Crystal & Space group & Case & Theory & Result & observed \\
\hline
HfTi2Au9 & P-3m1 & - & r2SCAN+D3(BJ) & atomic volume 17.6 Å³/atom & - \\
γ′-Ni3Al & Pm-3m & +3.6% biaxial strain in the (110) plane, other dimensions held & HISS & near-Fermi-level density of states (DOS, window half-width ≈ 0.2 eV) 0.256 states/eV per atom; near-EF spin polarization 17.28 %; largest atomic spin magnetic moment 0.595 μB; strain energy per atom 35.27 meV per atom; mean in-plane stress σ∥ (positive = tensile) 12.56 GPa & unstrained Ni3Al (cubic Cu3Au type (L1_2), Pm-3m): ordered moment 0.075 μB (for Ni, magnetisation) \\
LaScNi4In2 & P-6m2 & - & GGA-PBEsol & intrinsic resistivity at 300 K 26.2 μΩ-cm & - \\
LuScV2O8 & I-4m2 & - & M06-SX & theoretical Eg 5.04 eV & - \\